Computed values

Calculations on cadmium germanium phosphide chalcopyrite with r2SCAN meta-GGA yield a volume per atom of 22.5 A^3/atom. As measured, CdGeP2 (I-42d) has a volume of 22.15 Å³/atom (diffraction).
Calculations on AuCu3In2 (P-6m2, hexagonal) with DFT (PBEsol) yield a density of states within about 0.2 eV of the Fermi energy of 0.212 states/eV per atom.
With DFT (PBE), we obtain for ordered Ta0.4Nb0.6C (R-3m, rhombohedral) a density of states within about 0.2 eV of the Fermi energy of 0.356 states/eV per atom.
Calculations on Ga2AlAs3 (P63mc, hexagonal) with PET-MAD-S 1.6 (machine-learned potential) yield an E_f of -0.49 eV per atom.
Calculations on ZnCdSeTe (Pmm2) (+1% uniaxial strain along [010]) with DFT (PBEsol) yield an a-axis lattice constant of 4.269 Å, a unit cell dimension b of 4.328 Å, a cell parameter along the c axis of 18.14 Å, a theoretical density of 5.714 g cm⁻³, an average nearest-neighbour interatomic distance of 2.587 Å and a shortest center-to-vertex distance in the Se coordination polyhedron of 2.496 Å.
With HSE06@PBE, we obtain for HfSn3S2Se6 (P3m1, trigonal) a calculated smallest valence-to-conduction band gap at the same k-point of 1.534 eV.
Calculations on Sn5CdO6 (Pm, monoclinic) with rSCAN (remark: doubtful: it includes the strain energy of another functional's geometry) yield an E_f of -1.37 eV per atom.
Calculations on Sb2RuCoO6 (P4mm) (at 2 GPa) with DFT-LDA (remark: doubtful: it relaxed to a cell whose proportions differ from the given one's by over 8%) yield a net spin moment of 0.00 μB/atom.
Calculations on CuIn2GeO6 (P-6m2, hexagonal) (ε_biax = +2.4% in the (0001) plane) with DFT (PBEsol) yield a density of states within about 0.2 eV of the Fermi energy of 0.158 states/eV per atom, a near-E_F spin polarization of 31.06 %, a largest local magnetic moment (spin contribution) of 0.625 μB, a strain-induced change in total energy of 7.754 meV per atom and a mean biaxial stress (tension positive) of 4.529 GPa.
With PBEsol+D3, we obtain for ordered Cd0.5Zn0.5Te (P3m1, trigonal) a harmonic mean of the directional hole effective masses of 0.202 m0, a G_H of 16.29 GPa, an E_VRH of 44.22 GPa, a C11 of 72.49 GPa and a C12 of 42.12 GPa.
Calculations on YRu3Si2 (P6/mmm) (-1.5% biaxial strain in the (11-20) plane) with DFT (PBEsol) yield an a-axis lattice constant of 5.448 Å, a cell parameter along the c axis of 3.559 Å, a theoretical density of 8.021 g cm⁻³, an average nearest-neighbour interatomic distance of 2.501 Å, a shortest center-to-vertex distance in the Y coordination polyhedron of 3.113 Å and a maximum distance from Y to its first-shell neighbors of 3.559 Å.
Calculations on TiSiO4 (P2) with HSE06 hybrid DFT yield a calculated smallest valence-to-conduction band gap at the same k-point of 5.782 eV.
Calculations on CsCl-type RuTi with r2SCAN meta-GGA (remark: without LO-TO splitting) yield an ω_max(Γ) of 228 1/cm.
With DFT (PBE), we obtain for Hf2Zr2C3N (R3m, rhombohedral) (+1.5% axial strain in the [0001] direction) an a-axis lattice constant of 3.284 Å, a cell parameter along the c axis of 32.70 Å, a theoretical density of 9.617 g cm⁻³, an average nearest-neighbour interatomic distance of 2.303 Å, a shortest center-to-vertex distance in the Zr coordination polyhedron of 2.290 Å and a maximum distance from Zr to its first-shell neighbors of 2.379 Å.
Calculations on cubic rhenium trioxide (Pm-3m, cubic) (+1% axial strain in the [001] direction) with DFT (PBE) yield a softest optical mode frequency at q = 0 (negative if unstable) of 329.2 1/cm.
With MACE-MPA-0 (machine-learned potential), we obtain for Pt5IrGe2Si (Pm, monoclinic) a B_0 of 172 GPa.
With DFT (PBEsol), we obtain for LiPt6Mg (P4/mmm) a density of states within about 0.2 eV of the Fermi energy of 0.727 states/eV per atom.
With r2SCAN meta-GGA, we obtain for SrCaHf2O6 (I-42m) (on the lattice of SrCaTi2O6) a calculated smallest valence-to-conduction band gap at the same k-point of 5.066 eV.
With mBJ, we obtain for Zn7S4Se3 (R3m, rhombohedral) (R3m configuration, 14% heteroatomic pairs) a calculated E_gap of 2.88 eV.
With PBE+D3(BJ), we obtain for ordered W0.25Mo0.75S2 (Imm2, orthorhombic) (ε_biax = -0.8% in the (010) plane) a harmonic mean of the directional hole effective masses of 0.734 m0, a strain-induced change in total energy of 2.220 meV per atom and a mean biaxial stress (tension positive) of -2.375 GPa.
With PW91, we obtain for ordered NiGe0.5Si0.5 (P21/m, monoclinic) a density of states within about 0.2 eV of the Fermi energy of 0.325 states/eV per atom.
Calculations on TaNbC (P2/m, monoclinic) with DFT-LDA yield a volume per atom of 13.5 A^3/atom.
Calculations on Ni3Cu (I4/mmm, tetragonal) with revPBE yield a density of states within about 0.2 eV of the Fermi energy of 1.180 states/eV per atom, a mean Fermi speed of 2.209 10⁵ m/s, a near-E_F spin polarization of -68.59 % and a largest local magnetic moment (spin contribution) of 0.552 μB.
With optB86b-vdW, we obtain for Cr3B4 (Immm, orthorhombic) (ε_biax = +4.5% in the (100) plane) a density of states within about 0.2 eV of the Fermi energy of 0.722 states/eV per atom, a strain-induced change in total energy of 61.03 meV per atom and a mean biaxial stress (tension positive) of 25.86 GPa.